Simulation summary

According to DFT-PBEsol, Ge5Si [P3m1] (+0.8% uniaxial strain along [0001]) has a volume per atom of 22.4 Å³/atom. According to r2SCAN-L, cubic AlCuRh2 [No. 225] has a volume per atom of 13.2 Å³/atom. According to HSE03, V4InZnC2 [P-6m2] has a volume per atom of 12.4 Å³/atom. At the GFN1-xTB (tight binding) level, Ge3Si2C [I-4m2] shows a volume per atom of 19.7 Å³/atom. According to DFT-PBEsol, ReAlGe [P4/nmm] has a volume per atom of 14.3 Å³/atom. At the DFT-r2SCAN level, tetragonal InRh2Gd [No. 139] shows a volume per atom of 18.3 Å³/atom. At the rev-vdW-DF2 level, trigonal In2B2AsP3 [No. 156] shows a volume per atom of 18.1 Å³/atom. At the DFT-PBEsol level, monoclinic WAs2 [No. 12] (+1% biaxial strain parallel to (001)) shows a volume per atom of 16.9 Å³/atom. At the BEEF-vdW level, rhombohedral Ga3BP4 [No. 160] (uniaxial strain ε = +2% along [0001]) shows a volume per atom of 18.9 Å³/atom. According to r2SCAN+SOC, TaW4 [I4/m] has a volume per atom of 16.3 Å³/atom. According to DFT-r2SCAN, Sc2CrAuC [P4/mmm] (at 4 GPa) has a volume per atom of 15.6 Å³/atom. According to N12, trigonal In3BN3P [No. 156] (+1% biaxial strain parallel to (11-20)) has a volume per atom of 14.7 Å³/atom. According to DFT (LDA), orthorhombic TaGaO4 [No. 65] has a volume per atom of 10.7 Å³/atom. According to CHGNet 0.3.0 (machine-learned potential), SrLu2S2H4 [I4/mmm] (-0.5% uniaxial strain along [100]) has a volume per atom of 14.5 Å³/atom. At the DFT-PBEsol level, monoclinic BiZnS2Cl [No. 12] shows a volume per atom of 20.9 Å³/atom. At the r2SCAN+rVV10 level, trigonal Mo2NbSe2Te4 [No. 156] shows a volume per atom of 25.2 Å³/atom. According to DFT-HSE06, rhombohedral ordered In0.6Ga0.4P0.4As0.6 [No. 160] has a volume per atom of 25.1 Å³/atom. At the BEEF-vdW level, MgThI6 [P-31m] shows a volume per atom of 48.8 Å³/atom. As measured, GaMo3 (Pm-3n) has a volume of 15.06 Å³/atom (30 K, diffraction). According to DFT-r2SCAN, A15 GaMo3 has a volume per atom of 15.1 Å³/atom. At the DFT-r2SCAN level, monoclinic Cd3ZnMg2Se4Te2 [No. 8] shows a volume per atom of 29.2 Å³/atom. According to DFT-r2SCAN, rhombohedral Sn4PbSe5 [No. 166] has a volume per atom of 27.7 Å³/atom. According to DFT-r2SCAN, PtPd3Mn4 [I4/mmm] has a volume per atom of 14.8 Å³/atom. Experimentally, Sr3SiO (Pnma) has a volume of 25.54 Å³/atom (diffraction). At the MACE-MPA-0+D3(BJ) (machine-learned potential) level, orthorhombic Sr3SiO [No. 74] shows a volume per atom of 24.8 Å³/atom. According to r2SCAN+D3(BJ)-ATM, monoclinic Sc5Y3O4 [No. 5] has a volume per atom of 17.2 Å³/atom. According to TM, TiZr4 [R-3m] has a volume per atom of 21.5 Å³/atom. According to optB88-vdW, trigonal InSrNaF6 [No. 149] (7.5 GPa) has a volume per atom of 14.3 Å³/atom. According to DFT-PBEsol, rhombohedral CoRu4Mo [No. 146] has a volume per atom of 13.1 Å³/atom. Measurements on unstrained V2O3 (R-3c) find a volume of 9.88 Å³/atom (diffraction). According to DFT-r2SCAN, rhombohedral V2O3 (uniaxial strain ε = +0.8% along [0001]) has a volume per atom of 10.0 Å³/atom. At the SCAN+rVV10 level, Sc2Y [I4/mmm] shows a volume per atom of 27.3 Å³/atom. According to DFT (LDA), Pb2In2STe4 [P-3m1] has a volume per atom of 29.2 Å³/atom. According to PET-OMAD-S (machine-learned potential), monoclinic SnAg4Sb [No. 12] has a volume per atom of 19.7 Å³/atom. According to PET-MAD-S 1.6 (machine-learned potential), Na3BiSb2Te6 [C2/m] has a volume per atom of 32.2 Å³/atom.